When a ullmannite-type PdSbTe(001) slab (13.3 Å thick) is calculated with DFT (PBE), the work function is 4.6 eV.
We ran r2SCAN+rVV10 on a free-standing 2D crystal of SnSTe (P3m1, No. 156) (1L nanosheet) (remark: doubtful) and found that its work function is 5.0 eV.
When a (110)-oriented slab of NiAl (approximately 12 Å thick) is calculated with DFT (PBE), the work function is 4.8 eV.
When an ordered NbAs₀.₅P₀.₅(010) slab (Imm2, No. 44) (5.1 Å thick) is calculated with DFT (PBE), the work function is 4.1 eV.
We ran DFT (PBE) on a PdSe₂(001) slab (Pa3̄, No. 205) (12.5 Å thick) and found that its work function is 4.9 eV. Experiment gives PdSe2 (puckered pentagonal layered, Pbca) a work function of 4.88 eV (film, 20 layers, Kelvin probe force microscopy).
We ran DFT (PBEsol) on a NbP(112̄0) slab (P6̄m2, No. 187) (4.9 Å thick) and found that its work function is 4.4 eV.
We ran DFT (r2SCAN) on a (001)-oriented slab of ScAu₂ (thickness of about 13 Å, with substitution of the outermost Au by Ag) and found that its work function is 4.3 eV.
We ran DFT (PBEsol) on the (11-20) surface of L11 PtPd (R-3m) (9.6 Å film) and found that its work function is 5.1 eV.
When a TiN(001) slab (8.4 Å thick) is calculated with DFT (r2SCAN), the work function is 2.7 eV. When TiN (Fm-3m) is measured, the work function is 3.74 eV.
When a ZrMoN₂(112̄0) slab (P6̄m2, No. 187) (4.5 Å thick) is calculated with DFT (PBEsol), the work function is 3.6 eV.
When a PtCu₂(112̄0) slab (P3̄m1, No. 164) (6.7 Å thick) is calculated with DFT (LDA), the work function is 5.1 eV.
We ran rev-vdW-DF2 on a free-standing 2D crystal of PdBr₂ (R3̄m, No. 166) (number of layers: 3) and found that its work function is 5.6 eV.
We ran DFT (LDA) on the (10-10) surface of AuAgSn2 (P-3m1) (7.4 Å film) and found that its work function is 4.4 eV.
When a Ti₄Al₂CN(101̄0) slab (P3̄m1, No. 164) (5.2 Å thick) is calculated with DFT (PBEsol), the work function is 4.3 eV.
When an ordered Ta₀.₅Nb₀.₅P₂(010) slab (Cm, No. 8) (6.5 Å thick) is calculated with DFT (PBEsol), the work function is 4.6 eV.
We ran DFT (PBE) on a NiAs-type VP(101̄0) slab (5.3 Å thick) and found that its work function is 4.9 eV.